MoNiSn [P6$_3$/mmc, #194] by PET-OMat-S (machine-learned potential) => E$_{form}$ 0.09 eV atom⁻¹
MnGa4 [Im-3m] by LDA => electronic DOS in a window of about ±0.4 eV centered on the Fermi energy 0.496 states/eV per atom, maximum local spin moment 0.727 μ_B; vs expt.: ordered moment 0.8 μB (for Mn, at 1.5 K, by neutron powder diffraction, on a polycrystal)
CsNaCdSe2 [I-4m2] by r²SCAN+D3(BJ) => effective mass of electrons 0.22 m₀
SrPt2In2 [I4/mmm] by GGA-PBEsol => atomic volume 22.6 Å^3/atom
InGaAlP3 [P3m1] by SCAN+rVV10 => calculated direct gap E$_g$,dir 1.457 eV
BaZn4La [F-43m] by r²SCAN => electronic DOS in a window of about ±0.2 eV centered on the Fermi energy 0.774 states/eV per atom, unscreened plasma energy averaged over polarisation directions 4.106 eV, ρ × λ (directional average) 14.31 10⁻¹⁶ Ω m²
CuAu-ordered Ga$_{0.5}$Al$_{0.5}$N by r²SCAN-L => atomic volume 10.9 Å^3/atom
Na$_2$S$_3$Si [Cmc2$_1$, #36] by GGA-PBEsol => transverse wave speed c$_T$ in a polycrystalline solid 2.416 km s⁻¹, Debye characteristic temperature from elastic data 280.8 K
IrTiV$_2$ [F$\bar{4}$3m, #216] by MS1 => atomic volume 13.9 Å^3/atom
SnTi$_3$ [Pm$\bar{3}$m, #221] by PBEsol+DMFT => max. long-lived d moment (PM state) 0.375 μ_B, maximum equal-time d-shell moment 1.700 μ_B, QP mass enhancement 1.348
1T-HfS2 [P-3m1], +0.75% biaxial strain in the (0001) plane by r²SCAN+D3(BJ) => strain energy 1.265 meV atom⁻¹, half-trace of the in-plane stress tensor (compression negative) 1.318 GPa
Al$_4$As$_8$Ga$_3$In [R3m, #160] by r²SCAN => stiffness matrix element C13 34.85 GPa, stiffness matrix element C33 147.7 GPa, stiffness matrix element C44 37.65 GPa, ν$_{VRH}$ 0.250, calculated Vickers hardness (empirical relation) 6.488 GPa, longitudinal sound velocity v$_l$ (polycrystalline) 5.322 km s⁻¹
As$_4$PdSr$_3$ [Immm, #71] by r²SCAN (remark: without LO-TO splitting) => highest optical phonon frequency at Γ 235 cm^-1
Cd$_6$S$_5$Se [P31m, #157] by r²SCAN => lowest zone-centre optic mode frequency (negative when imaginary) 40.59 cm^-1, isotropic average of the lattice thermal conductivity tensor at 300 K 9.271 W/m-K, basal-plane (⊥ c) lattice thermal conductivity at T = 300 K 8.857 W/m-K, phonon thermal conductivity along the c-axis at 300 K 10.10 W/m-K, lattice thermal conductivity (κ$_{xx}$ + κ$_{yy}$ + κ$_{zz}$)/3 at 300 K with one isotope per element 9.520 W/m-K
Au$_2$CuPd$_6$Zn$_3$ [Cmmm, #65] by GGA-PBEsol (remark: without LO-TO splitting) => highest optical phonon frequency at Γ 226 cm^-1
Sc2In2S [R-3m], -1.5% uniaxial strain along [11-20], other dimensions held by PET-MAD-S 1.6 (machine-learned potential) => lowest zone-centre optic mode frequency (negative when imaginary) 46.45 cm^-1